DFT results

| Crystal | Symmetry | System | Theory | Remark | Result | measured |
|---|---|---|---|---|---|---|
| ScAgTe2 | P-3m1 | - | r²SCAN | - | G_Hill 20.44 GPa; VRH-averaged elastic modulus E 54.69 GPa; C11 89.25 GPa; C12 40.41 GPa; C13 40.60 GPa | - |
| MoAlB4 | P6/mmm | -0.8% uniaxial strain along [1-100] | r²SCAN | without LO-TO splitting | highest optical phonon frequency at Γ 927 cm^-1 | - |
| Ti4RhPd | P4/mmm | - | mBEEF | - | electronic density of states near the Fermi level (within about 0.2 eV) 0.615 states/eV per atom | - |
| Mg3ZnSe4 | I-42m | - | r²SCAN | - | density 3.714 g/cc; mean nearest-neighbour distance 2.509 Å; a-axis length 5.881 Å; unit-cell edge length c 11.74 Å; average distance from the Mg site to its 4 nearest neighbors 2.571 Å | - |
| AlZr2Au3 | P4/mmm | - | HSE06 | - | E_form -0.49 eV per atom | - |
| TiSn2S6 | P-31m | - | LDA | - | mean atomic volume 20.3 Å³/atom | - |
| Zn4Si3GeN8 | P1 | at 1.5 GPa | GGA-PBEsol | without LO-TO splitting | highest optical phonon frequency at Γ 902 cm^-1 | - |
| K4SeSO6 | P3m1 | -3% biaxial strain in the (0001) plane | r²SCAN+D3(BJ) | - | calculated bandgap energy 4.87 eV | - |
| ZrNiCuSi2 | I-4m2 | - | HSE06 | - | electronic density of states near the Fermi level (within about 0.2 eV) 0.194 states/eV per atom; G_Hill 95.07 GPa; VRH-averaged elastic modulus E 240.3 GPa; C11 266.0 GPa; C12 107.4 GPa; C13 123.9 GPa | - |
| W2AlC | P63/mmc | - | r²SCAN+SOC | - | calculated bandgap energy 0.00 eV | - |
| TaZr2Mn | Immm | - | HISS | - | electronic density of states near the Fermi level (within about 0.2 eV) 0.628 states/eV per atom; average Fermi velocity 3.720 10⁵ m/s | - |
| t-lanthanum vanadate | - | - | TM | - | mean atomic volume 15.2 Å³/atom | LaVO4 (P21/c): volume = 13.90 Å³/atom (293 K, diffraction) |
| YBiCu2O4 | P-6m2 | 2 + 2 superlattice | HSE06 | - | mean atomic volume 16.2 Å³/atom | - |
| BaLaPd6Au4 | Immm | - | r²SCAN | - | electronic density of states near the Fermi level (within about 0.4 eV) 0.416 states/eV per atom; G_Hill 46.37 GPa; VRH-averaged elastic modulus E 123.1 GPa; Poisson's ratio (Hill) 0.327; longitudinal sound speed in the polycrystalline material 3.913 km/s; transverse acoustic velocity vT in polycrystalline form 1.982 km/s | - |
| CdHgS2 | P3m1 | +2.4% biaxial strain in the (0001) plane | GGA-PBEsol | - | strain along the (0001) plane normal -2.234 % | - |
| TiTa4Mo | C2/m | +1.5% uniaxial strain along [100], other dimensions held | EAM (force field) | - | lowest zone-center optical phonon frequency (negative if imaginary) 82.23 cm^-1 | - |
| Rb2PdF2IBr | Pm | - | r²SCAN | - | ω_max(Γ) of the simulation cell 411.4 cm^-1; E_mix (ref. Rb2PdF2Br2 and Rb2PdF2I2, both Pmm2) -3.015 meV/atom | - |
| Cu2ZnGeSe3Te | Cm | - | WC | - | electronic density of states near the Fermi level (within about 0.4 eV) 0.152 states/eV per atom | - |
| InGaBP3 | P3m1 | -2% uniaxial strain along [0001] | AM05 | - | E_strained − E_unstrained 4.588 meV/atom; uniaxial stress σ (positive in tension) -3.865 GPa | - |
| InGa6P7 | R3m | -2% biaxial strain in the (0001) plane | r²SCAN | - | E_strained − E_unstrained 10.52 meV/atom; average in-plane stress (tensile positive) -4.143 GPa | - |
| AgSn4 | Ccce | - | GGA-PBEsol | without LO-TO splitting | highest optical phonon frequency at Γ 149 cm^-1 | - |
| ScCu4Ga | Cmmm | - | r²SCAN | - | electron-phonon coupling strength λ 0.417; mean free path of electrons at room temperature 7.139 nm | - |
| Ca2STe | R3m | - | HSE06 | - | E_form -1.76 eV per atom | - |
| TiIr7 | Fm-3m | +2% biaxial strain in the (001) plane, other dimensions held | PET-OMat-S (machine-learned potential) | - | E_strained − E_unstrained 24.38 meV/atom; average in-plane stress (tensile positive) 12.84 GPa | - |
| Mo2C | P-31m | - | r²SCAN | - | phonon-limited basal-plane resistivity at room temperature 48.16 micro-ohm cm; ρph(300 K) along c 50.00 micro-ohm cm; electron-phonon coupling strength λ 1.024; mean free path of electrons at room temperature 2.228 nm | Mo2C (Pbcn): electron–phonon coupling constant = 0.51 (polycrystal, by McMillan's formula, inverted McMillan formula); Mo2C (hexagonal, P63/mmc): resistivity = 41 μΩ cm (single crystal, along c, approximate, annealed at 2200 C for 4 h); Mo2C (phase not stated): resistivity = 57 μΩ cm |
| Al5P3Sb2 | R3m | - | r²SCAN | - | lowest zone-center optical phonon frequency (negative if imaginary) 44.90 cm^-1 | - |
| Ga6SbAs5 | Cm | - | HSE06 | - | E_form -0.27 eV per atom | - |
| Rb2YGaBr6 | R-3 | - | r²SCAN | doubtful | hole effective mass mh* harmonically averaged over directions 0.849 m₀ | - |
| Sr2Zn3Ge | Pmm2 | - | PET-OMat-S (machine-learned potential) | - | lowest zone-center optical phonon frequency (negative if imaginary) 65.92 cm^-1 | - |
| Pd2CuAl | I4/mmm | - | GAM | - | calculated bandgap energy 0.00 eV | - |
| CrB-type CaSi | Cmcm | -1% uniaxial strain along [100] | SevenNet-0 (machine-learned potential) | - | lowest zone-center optical phonon frequency (negative if imaginary) 120.0 cm^-1 | - |
| SnSe2 (tin diselenide) | R-3m | - | r²SCAN+rVV10 | without LO-TO splitting | highest optical phonon frequency at Γ 252 cm^-1 | - |